crystal	space group	system	functional	remark	result	lab value
SiC	Imm2, orthorhombic	at 4 GPa	GLLB-SC	-	calculated Eg 0.7 eV	SiC (6H, P63mc) at ambient pressure: band gap 3.03 eV (300 K)
AlW3	P4/mmm	-	r2SCAN	-	volume per atom 16 Å3/atom	-
Cd3HgZn2Te6	P3m1, trigonal	-	PET-OMat-S (machine-learned potential)	-	modulus of rigidity (Hill average) 14.93 GPa; Young's modulus (Voigt–Reuss–Hill average) 39.39 GPa; elastic stiffness constant C11 56.42 GPa; elastic stiffness constant C12 28.63 GPa; elastic stiffness constant C13 22.33 GPa; elastic stiffness constant C33 66.99 GPa	-
GaAl2P3	Imm2, orthorhombic	-	PBE0	-	calculated Eg^dir 3.327 eV	-
CoGa2	P4/mmm	+2% biaxial strain in the (110) plane	MACE-MPA-0 (machine-learned potential)	-	volume per atom 15 Å3/atom	-
NbRh2	Cmmm, orthorhombic	-	PET-OMat-S (machine-learned potential)	-	modulus of rigidity (Hill average) 107.6 GPa; Young's modulus (Voigt–Reuss–Hill average) 279.5 GPa; ν_VRH 0.299; vL (polycrystal) 5.888 km/s; polycrystalline transverse sound velocity 3.155 km/s; elastic Debye temperature θD 422.6 K	-
SnPtO4	I41md	-	PBEsol	-	formation energy -1.1 eV atom⁻¹	-
Mg2ScSn	P4/mmm, tetragonal	-	PET-OMAD-S (machine-learned potential)	-	softest optical mode frequency at q = 0 (negative if unstable) 145.5 1/cm	-
Zr2CO	R3m, rhombohedral	on the lattice of Ti2CO	r2SCAN	-	phonon resistivity ρph perpendicular to c at T = 300 K 10.72 μΩ cm; e-ph resistivity at 300 K (I ∥ c) 22.76 μΩ cm; λep 0.194; electronic mean free path at T = 300 K 20.43 nm	-
Ca2BiSb2	Immm, orthorhombic	+1.2% biaxial strain in the (100) plane	HSE06	-	average DOS within approximately ±0.2 eV of the Fermi level 0.359 states/eV per atom; strain energy per atom 1.893 meV/atom; half-trace of the in-plane stress tensor (compression negative) 0.764 GPa	-
Ba2Co3IrCu2	Pm, monoclinic	-	PBEsol	-	bulk elastic modulus 79 GPa	-
TlCoCl3	P63/mmc, hexagonal	-0.8% biaxial strain in the (10-10) plane	TM	-	average DOS within approximately ±0.2 eV of the Fermi level 0.385 states/eV per atom; spin polarization near EF -10.56 %; largest on-site spin moment 2.441 μ_B	-
NaMoTl2F6	Fm-3m	-1% biaxial strain in the (111) plane	PET-OMat-S (machine-learned potential)	-	volume per atom 17 Å3/atom	unstrained NaMoTl2F6 (Fm-3m): volume 16.17 Å³/atom (diffraction)
Mo5Ru3	Cmmm, orthorhombic	-	SCAN+rVV10	-	average DOS within approximately ±0.2 eV of the Fermi level 0.961 states/eV per atom	-
YLuO4	C2/m, monoclinic	-	PBEsol0+SOC	-	calculated Eg 6.5 eV	-
rhombohedral PbZrO3	R3m, rhombohedral	-	r2SCAN	-	calculated Eg 3.6 eV	-
In2GaTe3	P-3m1	+2% biaxial strain in the (0001) plane, other dimensions held	vdW-DF2	-	average DOS within approximately ±0.2 eV of the Fermi level 0.513 states/eV per atom; half-trace of the in-plane stress tensor (compression negative) 1.148 GPa	-
B3Al3P2Sb4	P3m1, trigonal	-	LAK	-	average DOS within approximately ±0.4 eV of the Fermi level 0.291 states/eV per atom	-
Cu2CdSiS4	Pmn21, orthorhombic	-	r2SCAN+D3(BJ)-ATM	-	calculated Eg 1.5 eV	band gap 2.45 eV (wurtz-stannite, 300 K, indirect)
Cr3Si	Fm-3m, cubic	-1.6% uniaxial strain along [001]	r2SCAN+SOC	doubtful	average DOS within approximately ±0.2 eV of the Fermi level 0.659 states/eV per atom; largest on-site spin moment 2.167 μ_B; maximum absolute local orbital moment 0.014 μ_B	-
Ba2P	Fm-3m, cubic	-	r2SCAN+D3(BJ)	-	average DOS within approximately ±0.2 eV of the Fermi level 0.609 states/eV per atom; average Fermi velocity 3.965 10⁵ m/s; direction-averaged Drude plasma frequency 2.695 eV; product of resistivity and electron mean free path, averaged over directions 30.38 10⁻¹⁶ Ω m²	-
Cs3Ga3SbAs2H3	R3, rhombohedral	-	PBEsol	doubtful	static dielectric constant κ 13	-
RbMg4P2Bi	R-3m, rhombohedral	-	r2SCAN+SOC	-	hole eff. mass (directional harmonic avg.) 0.175 m0	-
HfZr4Cu	P4/mmm	on the lattice of HfZr4Ag	HSE06	-	softest optical mode frequency at q = 0 (negative if unstable) 63.15 1/cm	-
MgMnPt2	Pmmm, orthorhombic	at 1.5 GPa	HSE12	-	average DOS within approximately ±0.4 eV of the Fermi level 0.191 states/eV per atom; largest on-site spin moment 4.479 μ_B	-
SrNiCuZn	R3m, rhombohedral	-	HSE06	-	volume per atom 20 Å3/atom	-
Ga2Al3P3Sb2	R3m, rhombohedral	-	PBEsol	-	softest optical mode frequency at q = 0 (negative if unstable) 36.80 1/cm	-
TaNb3C2Se4	Cm	-	r2SCAN+D3(BJ)	-	average DOS within approximately ±0.4 eV of the Fermi level 0.222 states/eV per atom; highest Gamma-point phonon wavenumber of the calculated cell 606.7 1/cm; mixing enthalpy with respect to R-3m Nb2CSe2 and R-3m Ta2CSe2 -2.403 meV/atom	-
K2CaPbBr6	R3, rhombohedral	-	LC-ωPBE+SOC	-	elastic stiffness constant C33 22.46 GPa; elastic stiffness constant C44 9.45 GPa; ν_VRH 0.343; vL (polycrystal) 2.865 km/s; polycrystalline transverse sound velocity 1.401 km/s; elastic Debye temperature θD 141.0 K	-
Y2RhPd	Fm-3m, cubic	-	r2SCAN	-	formation energy -0.9 eV atom⁻¹	-
Ti4TaRu3Al2	P4mm, tetragonal	-	PBEsol	-	volume per atom 15 Å3/atom	-
Zr2BTe	R-3m	-	HSE12s	-	average DOS within approximately ±0.2 eV of the Fermi level 0.353 states/eV per atom; average Fermi velocity 6.011 10⁵ m/s	-